DFT results

(11-20) rhombohedral AgNa3S2 surface [R-3c] | DFT-r2SCAN | IP: 4.0 eV
trigonal Cd2SSe [P3m1] | HSEsol | computed minimum direct energy gap: 1.63 eV | computed SOC-corrected band gap: 1.52 eV | crystallographic density Dx: 5.31 g/cm^3 | energy relative to competing phases: 8 meV atom⁻¹
CdGeP2 chalcopyrite | DFT-r2SCAN | max. principal κL (300 K, BTE, r2SCAN): 14.07 W m⁻¹ K⁻¹
orthorhombic Ga5Rh2Sr [Immm] | DFT-r2SCAN | net magnetization: 0.0 Bohr magnetons per atom
orthorhombic CdCsDyTe3 [Cmcm] | r²SCAN+rVV10 | formation energy per atom: -1.3 eV/atom
B20 MnSi [P213] | r²SCAN+rVV10 | volume: 12 Å³/atom [experimental value: volume 11.82 Å³/atom (diffraction)]
orthorhombic Hf2N2S [Immm] | an optimally tuned hybrid with spin-orbit coupling | computed VBM–CBM gap: 3.2 eV
cubic Ca6FNSn2 [Fm-3m] | strained cells' stresses (r²SCAN) | longitudinal elastic constant supplied to AMSET: 108 GPa
orthorhombic Bi3Ca3Rh2 [Cmcm] | r²SCAN, from the optical spectrum | Drude plasma frequency: 2.99 eV
(20-23) hexagonal ErPm3 surface [P63/mmc] | DFT-r2SCAN | surface formation energy: 1.0 J/m^2
hexagonal Al2Cu3Sc [P63/mmc] | linear response in r²SCAN | electron-phonon coupling constant: 0.21
orthorhombic CaMgPd [Pnma] | DFT-r2SCAN | width of the spectral range with hyperbolic behavior: 0.00 eV | C*: 11 | lightness L*: 86.8 | a* (+ red, − green): -1 | yellowness (b*): 11 | minimum ħω_p over polarizations: 4.21 eV
(11-23) rhombohedral Co8Hf2NbSc surface [R3m] | DFT-r2SCAN | surface formation energy: 2.5 J/m^2
orthorhombic As4Pt4Sr3 [Immm] | DFT-r2SCAN | net magnetization: 0.0 Bohr magnetons per atom
orthorhombic CoNd5Te2 [Pbam] | DFT-r2SCAN | formation energy per atom: -0.9 eV/atom
tetragonal Al8LuMn4 [I4/mmm] | DFT-r2SCAN | shear modulus G: 85 GPa | E-modulus: 199 GPa
BeSnSb2 [I-42d] | r²SCAN+rVV10 | κL along a at 300 K (BTE, r2SCAN): 21.05 W m⁻¹ K⁻¹ | κph(300 K) parallel to b from the Peierls–Boltzmann equation at the r²SCAN level: 21.05 W m⁻¹ K⁻¹ | lattice thermal conductivity κL in the c direction at 300 K from the phonon BTE with the r2SCAN functional: 18.41 W m⁻¹ K⁻¹ | κ-weighted median phonon MFP (r2SCAN, BTE, 300 K): 663.9 nm | lattice contribution to the thermal conductivity at 300 K (directional average, single isotope per element, r2SCAN + BTE): 20.73 W m⁻¹ K⁻¹ | relative weight of four-phonon processes in the scattering of heat-conducting phonons at 300 K (r2SCAN Boltzmann transport): 7.5 %
monoclinic CdCu2GeSe3Te [Cm] | DFT-r2SCAN | shear modulus G: 24 GPa | E-modulus: 64 GPa
tetragonal BiNd2O2 [I4/mmm] | DFT-r2SCAN | shear modulus G: 34 GPa | E-modulus: 87 GPa
CaFe2O4-type O4SrY2 | TASK | excess of the minimum direct energy gap over Eg (DFT, TASK functional): 0.00 eV
rhombohedral Bi3Ni2 [R-3c] | Meep, on r²SCAN | dense L/S contrast of the mask: 93.3 % | mask-induced best-focus difference between two pitches: 14.2 nm
tetragonal AlInSb2 [I-42d] | DFT-r2SCAN | κL along a at 300 K (BTE, r2SCAN): 15.91 W m⁻¹ K⁻¹ | κph(300 K) parallel to b from the Peierls–Boltzmann equation at the r²SCAN level: 15.91 W m⁻¹ K⁻¹ | lattice thermal conductivity κL in the c direction at 300 K from the phonon BTE with the r2SCAN functional: 14.31 W m⁻¹ K⁻¹ | κ-weighted median phonon MFP (r2SCAN, BTE, 300 K): 643.5 nm | lattice contribution to the thermal conductivity at 300 K (directional average, single isotope per element, r2SCAN + BTE): 15.47 W m⁻¹ K⁻¹ | relative weight of four-phonon processes in the scattering of heat-conducting phonons at 300 K (r2SCAN Boltzmann transport): 13.3 %
monoclinic B3LaMg4O10 [Cm] | DFT-HSE06 | computed VBM–CBM gap: 5.5 eV
Lu2CdSe4 [Fd-3m] | derived from AMSET without the carriers' screening of phonons (r²SCAN's bands fitted to HSE06's, with spin-orbit coupling), and from the phonons' Boltzmann equation (r²SCAN+rVV10) | peak p-type ZT at 600 K with the lattice thermal conductivity scaled from 300 K: 0.177